Computed values

Crystal & Symmetry & System & Method & Remark & Result & lab value \\
\hline
Ca2CuO3 & Immm & - & r2SCANh & in its own antiferromagnetic order & magnetic moment 0.00 μB per atom & - \\
tetragonal tungsten oxytetrachloride (WOCl$_4$) & I4 & - & BLYP & - & theoretical least direct gap 1.97 eV & - \\
NASICON-type RbTi$_2$(PO$_4$)$_3$ & - & - & PET-OMat, Reuss's bound at 300 K, on a structure that the potential relaxed and DFT didn't & - & bulk modulus 112 GPa & bulk modulus 104 GPa (R-3c, single crystal, high-pressure single-crystal XRD) \\
chalcopyrite silver indium selenide & - & - & r2SCAN0 & - & theoretical band gap 1.88 eV & band gap 1.18 eV \\
hafnium tin carbide MAX phase & - & - & revPBE & - & lattice constant a 3.353 Å; lattice constant c 14.628 Å & a = 3.3, c = 14.4 Å \\
RuB2-type osmium diboride & - & - & r2SCAN meta-GGA & - & cohesive energy 7.02 eV per atom & - \\
full-Heusler Ru$_2$TiSi & - & - & HSE06 hybrid DFT & - & formation energy -1.17 eV per atom & - \\
K2ReH9 & P-62m & on the r2SCAN structure & PBEsol with its own U and V & with U alone & theoretical band gap 5.09 eV & - \\
Al2SiO4(OH)2 & Pnma & - & HSEsol & - & formation energy -2.60 eV per atom & - \\
RbY(TeO3)2 & Pnma & - & revPBE & - & volume 20.9 Å³ per atom & volume 17.90 Å³/atom (298 K, diffraction) \\
monoclinic CsCdInTe$_3$ (cesium cadmium indium telluride) & C2/c & - & revPBE & - & volume 44.8 Å³ per atom & volume 39.58 Å³/atom (293 K, diffraction) \\
tetragonal gadolinium dicarbide (GdC$_2$) & I4/mmm & - & AM05 & - & spin moment of Gd 6.80 μB & - \\
orthorhombic mercuric sulfate (HgSO$_4$) & Pmn2$_1$ & - & MACE-MPA-0 (a learned potential that was trained on PBE), at its own relaxed structure and not DFT's & - & volume 13.8 Å³ per atom & volume 12.65 Å³/atom (diffraction) \\
pyrochlore-type lanthanum zirconate & - & - & MS2 & - & volume 14.2 Å³ per atom & volume 14.26 Å³/atom (diffraction) \\
hexagonal chromium monohydride & - & - & AM05 & - & bulk modulus 270 GPa & bulk modulus 248 GPa (298 K, DAC XRD compression) \\
cubic Nd$_3$Te$_4$ (neodymium telluride) & I$\bar{4}$3d & - & PBE0 & - & volume 30.8 Å³ per atom & volume 29.95 Å³/atom (diffraction) \\
D03 triiron silicide & - & - & BLYP & - & lattice constant a 5.681 Å & a = 5.653 Å (D0_3) \\
C15 HfCo2 & Fd-3m & - & vdW-DF2 & - & formation energy -0.35 eV per atom & formation enthalpy -118 kJ/mol (by direct synthesis calorimetry) \\
xenotime thulium phosphate & - & - & optB86b-vdW & - & elastic constant C33 381 GPa; elastic constant C44 82.8 GPa; elastic constant C66 20.8 GPa & C44 67 GPa (zircon, earlier measurement), C66 16 GPa (zircon, earlier measurement) \\
Ni2MnIn & Fm-3m & - & r2SCAN meta-GGA & - & cohesive energy 3.94 eV per atom & - \\
monoclinic BaGa$_2$Si$_2$O$_8$ & C2/c & r2SCAN-D4 optimized structure & r2SCAN meta-GGA & of the electrons alone, at long wavelengths & refractive index 1.65; birefringence 0.0171 & - \\
CaTi2O4-type magnesium chromite & - & - & r2SCAN0 & - & volume 9.2 Å³ per atom & MgCr2O4 (Fd-3m): volume 10.32 Å³/atom (293 K, diffraction) \\
orthorhombic CaMn$_2$O$_4$ (calcium manganese oxide) & Pbcm & - & PBE+U & - & lattice constant a 3.221 Å; lattice constant b 10.175 Å; lattice constant c 9.782 Å & a = 3.147, b = 9.953, c = 9.672 Å (20 K, diffraction, on the paper's own axes) \\
marcasite-type ruthenium diarsenide & Pnnm & geometry optimized with r2SCAN & HSE06 hybrid DFT & - & theoretical band gap 0.95 eV & band gap 0.8 eV (powder, 300 K, optical reflectance) \\
triclinic NaCaB$_5$O$_6$(OH)$_6$·5H$_2$O & P$\bar{1}$ & - & r2SCAN+D4 & - & bulk modulus 42 GPa & - \\
ZnB12O14(OH)10 & P21/c & - & r2SCAN+D3 & - & theoretical least direct gap 6.51 eV & - \\
BiTeI & P3m1 & - & RPBE & it relaxed far from the starting structure & electronic permittivity 7.17 & electronic permittivity 19 (in the basal plane) \\
orthorhombic LiEuPSe$_4$ & Ama2 & - & rev-vdW-DF2 & - & formation energy -0.90 eV per atom & - \\
monoclinic KSi$_2$P$_3$ & C2/c & geometry optimized with r2SCAN & mBJ & - & theoretical band gap 1.55 eV & - \\
orthorhombic Ba$_5$(BO$_3$)$_3$F & Pnma & - & DFT (PBE) & - & formation energy -2.90 eV per atom & - \\
B20 CoSi & P213 & - & MS2 & - & bulk modulus 245 GPa & bulk modulus 207 GPa \\
scheelite-type BaWO4 & I41/a & - & PBE+D3 & - & static dielectric constant 9.3 & static permittivity 8 (ceramic, microwave frequency) \\